{"compound": "K3TaTe4", "space_group": "I-43m", "method": "r2SCAN+rVV10", "average volume per atom [Å3/atom]": 37.8}
{"compound": "xenotime YPO4", "space_group": "I41/amd", "experiment": "volume = 11.94 Å³/atom (diffraction)", "method": "LDA", "average volume per atom [Å3/atom]": 11.5}
{"compound": "Co2Ni5Si", "space_group": "I4/mmm", "method": "r²SCAN", "average volume per atom [Å3/atom]": 10.5}
{"compound": "Be2AsI", "space_group": "Pmmn", "method": "r2SCAN+rVV10", "average volume per atom [Å3/atom]": 21.5}
{"compound": "RbCrBrCl2", "space_group": "Ibam", "method": "r2SCAN+U+rVV10", "average volume per atom [Å3/atom]": 25.9}
{"compound": "GdIr2Be2", "space_group": "I4/mmm", "method": "r²SCAN", "average volume per atom [Å3/atom]": 15.3}
{"compound": "Na2BiF6", "space_group": "P42/mnm", "method": "r²SCAN", "average volume per atom [Å3/atom]": 15.5}
{"compound": "orthorhombic yttrium manganite", "experiment": "YMnO3 (P63cm): volume = 12.49 Å³/atom (diffraction)", "method": "r2SCAN+U", "average volume per atom [Å3/atom]": 11.4}